Crystal	Space group	System	Functional	Remark	Result	measured
Ga	Cmce	Sn substituting for Ga, 1 in 32	PBE+D3	-	density of states N(E) averaged over approximately E$_{F}$ ± 0.4 eV 0.238 states/eV per atom	-
monoclinic AuIn$_{2}$Sn$_{2}$	C2	-	PBEsol	-	density of states N(E) averaged over approximately E$_{F}$ ± 0.4 eV 0.410 states/eV per atom	-
B2 CdSr	-	-	LDA	-	density of states N(E) averaged over approximately E$_{F}$ ± 0.4 eV 0.665 states/eV per atom	-
cubic Nb$_{3}$Sn	-	Cd incorporated on the Sn sublattice, substitution level 1/8	PBEsol	doubtful	density of states N(E) averaged over approximately E$_{F}$ ± 0.4 eV 1.120 states/eV per atom	-
Si2CGe	P63mc	-	PBEsol	-	density of states N(E) averaged over approximately E$_{F}$ ± 0.4 eV 0.204 states/eV per atom	-
orthorhombic TiW$_{6}$	Fmmm	-	LDA	-	density of states N(E) averaged over approximately E$_{F}$ ± 0.4 eV 0.625 states/eV per atom	-
L10 NiPt	P4/mmm	neutral H interstitial, 32-atom simulation cell	r2SCAN	-	density of states N(E) averaged over approximately E$_{F}$ ± 0.4 eV 1.005 states/eV per atom; spin polarization around the Fermi energy -61.97 %; total spin moment m$_{s}$ of the cell 20.42 Bohr magnetons; largest local spin magnetic moment μ$_{spin}$ 0.992 Bohr magnetons	-
C15 HfV2	Fd-3m	Mn substituting for Hf, 1 in 8	PBEsol	-	density of states N(E) averaged over approximately E$_{F}$ ± 0.4 eV 1.708 states/eV per atom	-
spinel LiO$_{4}$Ti$_{2}$	Fd-3m	B incorporated on the O sublattice, B doping level: 6.25%	PBEsol	-	density of states N(E) averaged over approximately E$_{F}$ ± 0.4 eV 0.178 states/eV per atom	-
cubic GaS$_{8}$V$_{4}$	F-43m	-	LDA	-	density of states N(E) averaged over approximately E$_{F}$ ± 0.4 eV 0.698 states/eV per atom; largest local spin magnetic moment μ$_{spin}$ 0.000 Bohr magnetons	GaS8V4 (R3m): ordered moment = 0.3 μB (for V, the larger of two sites' moments, at 1.5 K, by neutron diffraction, on a powder)
trigonal CHfNW	P3m1	F incorporated on the C sublattice, substitution level 1/9	r2SCAN	-	density of states N(E) averaged over approximately E$_{F}$ ± 0.4 eV 0.314 states/eV per atom	-
hexagonal Hg$_{3}$Li	P6$_{3}$/mmc	neutral vacant Li site, 24-atom supercell at +1.2% (0001) epitaxial strain	r2SCAN	-	density of states N(E) averaged over approximately E$_{F}$ ± 0.4 eV 0.300 states/eV per atom	-
rhombohedral CoNiSi$_{4}$	R-3m	Ge incorporated on the Si sublattice (10-fold site), substitution level 1/16	PBEsol	-	density of states N(E) averaged over approximately E$_{F}$ ± 0.4 eV 0.200 states/eV per atom	-
(1 0 0) orthorhombic PdPtSi$_{2}$ surface	Pmn2$_{1}$	thickness t = 3.6 Å	r2SCAN	-	density of states N(E) averaged over approximately E$_{F}$ ± 0.4 eV 0.533 states/eV per atom	-
orthorhombic Hf$_{3}$Si$_{8}$W	Amm2	Zr incorporated on the Hf sublattice (site 2 of 2), substitution level 1/12	PBEsol	doubtful: the cells may differ in a second way, such as a distortion that only some of them made, so their differences needn't come from the stated change	density of states N(E) averaged over approximately E$_{F}$ ± 0.4 eV 0.365 states/eV per atom	-
rhombohedral Hf$_{2}$N$_{5}$Ti$_{3}$	R-3m	C incorporated on the N sublattice (next to 3 Hf and 3 Ti), C doping level: 20%	PBEsol	-	density of states N(E) averaged over approximately E$_{F}$ ± 0.4 eV 0.347 states/eV per atom	-